DFT results

formula & space group & case & functional & remark & result & experimental value \\
\hline
Pb3InO & #221 & - & r2SCAN & - & density of states within about 0.2 eV of the Fermi level 0.325 states/eV per atom & - \\
NaAuBaTeSe & #3 & uniaxially strained by -1.6% along [010] & r2SCAN & - & energy relative to the unstrained cell 0.551 meV/atom; uniaxial stress, positive in tension -0.332 GPa & - \\
Nb4B2SnGe & #187 & - & PBEsol & - & density of states within about 0.2 eV of the Fermi level 0.518 states/eV per atom & - \\
TaIr & #123 & - & r²SCAN-L & - & formation energy -0.6 eV per atom & - \\
CdRhPdZn & #216 & - & PET-MAD-S 1.6 (machine-learned potential) & without LO-TO splitting & highest zone-center phonon 199 cm⁻¹ & - \\
LuHAt2 & P63/mmc & at 1 GPa & HSE06+D3 & - & volume 27 Å³ per atom & - \\
YP2 & #191 & - & r2SCAN & without LO-TO splitting & highest zone-center phonon 200 cm⁻¹ & - \\
YInS3 & #36 & in the unit cell of ScInS3 & r²SCAN+D3(BJ) & - & lowest optical phonon at the zone centre (negative if imaginary) 38.00 cm⁻¹ & - \\
SrCdCu2As2 & #164 & - & PBEsol & - & bulk modulus 74 GPa & - \\
Pb2MgSnSe4 & P2/m & - & PBEsol & - & lowest optical phonon at the zone centre (negative if imaginary) 38.22 cm⁻¹ & - \\
V2Ni & #69 & +2% (010) biaxial strain, out-of-plane dimension fixed & MEAM (force field) & doubtful: it relaxed to a cell whose proportions differ from the given one's by over 8% & lowest optical phonon at the zone centre (negative if imaginary) 111.8 cm⁻¹ & - \\
CoBiSe & #31 & in the unit cell of CoBiTe & HSE06 & without LO-TO splitting & highest zone-center phonon 231 cm⁻¹ & - \\
zircon scandium orthovanadate & - & under 6 GPa & MS-PBEl & - & volume 12 Å³ per atom & ScVO4 (I41/amd) at ambient pressure: volume 11.79 Å³/atom (296 K, diffraction) \\
2H-tungsten disulphide & #194 & uniaxially strained by +3% along [11-20] & optB88-vdW & - & calculated smallest direct gap 1.575 eV & unstrained WS2 (P63/mmc): smallest direct gap 2.0 eV (300 K, A exciton transition energy, exciton binding not added) \\
Mo6RhNi & #200 & - & HSE06 & - & volume 15 Å³ per atom & - \\
CaGe3S4 & #6 & +2.4% (010) biaxial strain, out-of-plane dimension fixed & r²SCAN+rVV10 & - & energy relative to the unstrained cell 6.610 meV/atom; mean in-plane stress, positive in tension 1.989 GPa & - \\